Simulation summary

compound  space group  system  experimental value  theory  remark  result
BaB2C8  P2_1/c  -  -  DFT-HSE06  -  volume 13 Å³/atom
ZnBeSi2N4  P21  -  -  DFT-HSE06  -  volume 9 Å³/atom
B3O3N  R32  -  -  DFT-HSE06  -  energy of formation -2.1 eV/atom
RhScSr3O6  R-3c  -  -  DFT-r2SCAN  -  energy of formation -2.9 eV/atom
Zn8BeAs6  P2_1  -  -  r²SCANh  -  net moment 0.0 μB/atom
Ta2Ti2Sr3KO12  P-4m2  -  -  DFT-r2SCAN  -  bulk modulus 191 GPa
TeSe4  Cc  -  Te0.2Se0.8 (alloy, P3121): band gap = 1.53 eV (film, transmittance and reflectance)  DFT-HSE06  -  calculated least direct gap 1.33 eV
BeBaSiSe4(110) surface  Ama2  -  -  DFT-r2SCAN  -  ionization energy 5.7 eV
PaBO4  I41/amd  -  -  DFT-HSE06  -  calculated least direct gap 4.38 eV
Ru4ThAs10P2  C2/m  temperature: 300  -  Boltzmann equation in the hybrid HSE06  k-mesh untested  mean lattice thermal conductivity at 300 K by the Boltzmann equation in HSE06 5.27 W/(m K); lattice thermal conductivity in its worst direction at 300 K by the Boltzmann equation in HSE06 5.08 W/(m K); ratio of the best direction's lattice thermal conductivity to the worst's at 300 K by the Boltzmann equation in HSE06 1.08
VY3O6  R-3  -  -  r²SCAN+U  -  calculated band gap 1.6 eV
Ga6O3N4  Cm  temperature: 300  -  Boltzmann equation in PET-MAD, on a structure that the potential relaxed and DFT didn't  -  mean lattice thermal conductivity at 300 K by the Boltzmann equation in a learned potential 19.12 W/(m K); lattice thermal conductivity in its best direction at 300 K by the Boltzmann equation in a learned potential 29.58 W/(m K); lattice thermal conductivity in its worst direction at 300 K by the Boltzmann equation in a learned potential 7.75 W/(m K); ratio of the best direction's lattice thermal conductivity to the worst's at 300 K by the Boltzmann equation in a learned potential 3.82; mean lattice thermal conductivity with one isotope of each element at 300 K by the Boltzmann equation in a learned potential 19.62 W/(m K); mean width of the phonons, as a share of their frequency, at 300 K by the Boltzmann equation in a learned potential 0.81 %